Simulation summary

1. hexagonal ZnTe (space group No. 186), (0001) in-plane biaxial strain of -3.6%, no out-of-plane cell relaxation: HSE06@PBE theoretical energy gap 2.4 eV; vs experiment: ZnTe (P63mc): band gap 2.3 eV (nanostructure, micro-photoluminescence of single nanowires at room temperature)
2. AlB2-type TiB2 (space group P6/mmm): PET-OMAD-S (machine-learned potential) second-order elastic constant C44 238.8 GPa, highest zone-center phonon frequency of the computed cell 887.0 cm⁻¹, Hill-averaged Poisson ratio 0.118, polycrystalline longitudinal elastic wave velocity v_l 11.17 km/s, transverse elastic wave velocity in the polycrystal 7.353 km/s, θ_D^el 1180 K; vs experiment: C44 250 GPa (hexagonal, single crystal, 298 K), Poisson's ratio 0.11 (AlB2 type), longitudinal speed of sound 10.91 km/s (typical polycrystalline ceramic, density 4.48 g/cm3), transverse speed of sound 7.53 km/s (polycrystal, 293 K, evaluation of measured elastic moduli), Debye temperature 842 K
3. Ti2PtAl (space group No. 139): PET-OMat-S (machine-learned potential) (remark: doubtful: the cell is unstable against strain in DFT) second-order elastic constant C11 136.7 GPa, second-order elastic constant C12 152.1 GPa, second-order elastic constant C13 115.5 GPa, second-order elastic constant C33 202.5 GPa, second-order elastic constant C44 84.64 GPa
4. antifluorite Mg2Ge (space group No. 225): GGA-PBEsol (remark: doubtful: the gap is so narrow that the bands may be crossed or inverted) theoretical energy gap 0.1 eV; vs experiment: band gap 0.57 eV (CaF2 type, indirect, optical)
5. hexagonal GaP: GGA-PBE theoretical lowest direct bandgap 1.464 eV; vs experiment: GaP (P63mc): band gap 2.19 eV (nanostructure, film, 10 K, photoluminescence excitation)
6. RuIrCuAl (space group No. 99): r2SCAN meta-GGA θ_D^el 413.6 K
7. Zr2VCN2 (space group P-3m1): r2SCAN meta-GGA (remark: doubtful) unit-cell edge length a 3.192 Å, unit-cell parameter c 7.631 Å, crystal density 6.745 g/cm^3, avg. NN distance r_NN 2.217 Å
8. zinc-blende SiGe (space group F-43m), -0.5% biaxial strain in the (001) plane: GGA-PBEsol average electron effective mass 0.26 mₑ
9. ZnO, biaxially strained by -2.25% in the (0001) plane: GGA-PBEsol unit-cell edge length a 3.159 Å, unit-cell parameter c 5.333 Å, crystal density 5.865 g/cm^3, avg. NN distance r_NN 1.956 Å, min. O–1NN distance 1.956 Å, d_max from O to its first coordination shell 1.958 Å; vs experiment: unstrained ZnO (P63mc): a = 3.25, c = 5.206 Å; unstrained ZnO (hexagonal, P63mc): density 5.66 g/cm³
10. ScInN2 (space group No. 156): PBEsol on HSE06 bands + SOC electron mobility averaged over all directions at 300 K 605.5 cm²/Vs, μ_e in the basal plane at 300 K 742.4 cm²/Vs, c-axis component of the electron mobility tensor at 300 K 331.7 cm²/Vs, average electron mobility in the strained plane at 300 K 742.4 cm²/Vs, electron drift mobility at 300 K, perpendicular to the strain plane 331.7 cm²/Vs, directionally averaged hole mobility at 300 K 16.52 cm²/Vs
11. MoCoNiCu (space group No. 119): GGA-PBEsol ρ_0λ averaged over transport directions 9.477 10⁻¹⁶ Ω m², ρλ perpendicular to the c-axis 6.907 10⁻¹⁶ Ω m², ρλ figure of merit for c-axis transport 37.04 10⁻¹⁶ Ω m², Hill-averaged Poisson ratio 0.338, polycrystalline longitudinal elastic wave velocity v_l 6.124 km/s, transverse elastic wave velocity in the polycrystal 3.028 km/s
12. CuIr (space group No. 164), in the RuIr lattice: GGA-PBEsol electronic density of states near the Fermi level (within about 0.2 eV) 0.904 states/eV per atom, average band velocity magnitude at E_F 3.920 10⁵ m/s, orientationally averaged unscreened plasma frequency 6.005 eV, ω_p (basal plane) 6.137 eV, intraband plasma energy for polarisation parallel to the c axis 5.733 eV, ρ_0λ averaged over transport directions 7.238 10⁻¹⁶ Ω m²
13. ferroelectric LiNbO3: PET-OMAD-S (machine-learned potential) polycrystalline shear modulus in the Voigt-Reuss-Hill approximation 68.33 GPa, Young's modulus (Voigt–Reuss–Hill average) 169.9 GPa, second-order elastic constant C11 199.9 GPa, second-order elastic constant C12 48.20 GPa, second-order elastic constant C13 68.83 GPa, second-order elastic constant C33 225.0 GPa; vs experiment: shear modulus 66.2 GPa (trigonal, single crystal, 293 K, Hill average of single-crystal constants, adiabatic, resonance), Young's modulus 170 GPa, C11 203 GPa (single crystal, constant field), C12 55 GPa (single crystal, 298 K), C13 75 GPa (single crystal), C33 245 GPa (trigonal, single crystal, 298 K)
14. Na2HgS2 (space group No. 139): PBEsol+D3 (remark: doubtful: it includes the strain energy of another functional's geometry) formation energy per atom -0.8 eV per atom
15. rutile-type ZnF2, under an applied pressure of 3 GPa: DFT-LDA cell volume per atom 11 A^3/atom; vs experiment: ZnF2 (P42/mnm) at ambient pressure: volume 11.56 Å³/atom (diffraction)
16. Li2CN2 (space group No. 139), biaxially strained by -3% in the (001) plane: r2SCAN meta-GGA average electron effective mass 0.68 mₑ
17. KYS2 (space group No. 166): HSE06@PBE theoretical lowest direct bandgap 4.120 eV
18. CaAlSiH (space group No. 156), biaxially strained by -1% in the (0001) plane: PBEsol on HSE06 bands + SOC (remark: doubtful) electron mobility averaged over all directions at 300 K 140.8 cm²/Vs, average electron mobility in the strained plane at 300 K 193.7 cm²/Vs, electron drift mobility at 300 K, perpendicular to the strain plane 35.03 cm²/Vs
19. InAl2P2Sb (space group No. 119): GGA-PBE theoretical energy gap 0.8 eV
20. B2 RhAl (space group No. 221), -1% uniaxial deformation along [111]: GGA-PBEsol unit-cell edge length a 2.967 Å, crystal density 8.256 g/cm^3, avg. NN distance r_NN 2.548 Å, min. Rh–1NN distance 2.548 Å, d_max from Rh to its first coordination shell 2.577 Å, average Poisson strain 0.261 %; vs experiment: unstrained RhAl (B2, Pm-3m): a = 2.981 Å; unstrained RhAl (Pm-3m): density 8.1 g/cm³ (X-ray)
21. W2TaC3 (space group No. 187): GGA-PBE cell volume per atom 11 A^3/atom
22. Zn2STe (space group No. 156), under an applied pressure of 1 GPa: PBE0@PBE theoretical energy gap 1.9 eV; vs experiment: ZnS0.5Te0.5 (alloy) at ambient pressure: band gap 2.36 eV
23. SrGaSnH (space group P3m1): PET-OMAD-S (machine-learned potential) cell volume per atom 21 A^3/atom; vs experiment: volume 22.59 Å³/atom (diffraction)
24. NbSiAs (space group No. 129): GGA-PBEsol electronic density of states near the Fermi level (within about 0.2 eV) 0.197 states/eV per atom, orientationally averaged unscreened plasma frequency 2.056 eV, ω_p (basal plane) 2.126 eV, intraband plasma energy for polarisation parallel to the c axis 1.907 eV, ρ_0λ averaged over transport directions 49.16 10⁻¹⁶ Ω m², ρλ perpendicular to the c-axis 44.57 10⁻¹⁶ Ω m²